DFT results

## CoFeF₄ [Cmmm, No. 65], -2.4% uniaxial strain along [010]
DFT (PBE) results
maximum site-projected spin moment: 3.620 Bohr magnetons

## silver chromium disulfide [C2/m, No. 12], -1.2% biaxial strain in the (001) plane
DFT (PBEsol) results
maximum site-projected spin moment: 2.583 Bohr magnetons
E_strain: 2.754 meV/atom
average in-plane stress (tensile positive): -1.938 GPa
experiment: AgCrS2 (R3m): ordered moment = 2.66 μB (for Cr, at 1.5 K, by neutron diffraction, on a powder)

## SnCo₃Cs₂F₁₂ [R-3m, No. 166]
PBE+U results
maximum site-projected spin moment: 2.790 Bohr magnetons

## NbVO₄ [Cmmm, No. 65], spins alternating (001) planes
DFT (PBEsol) results
maximum site-projected spin moment: 1.031 Bohr magnetons
energy difference E − EFM (reference initialized as FM): 99.74 meV per V atom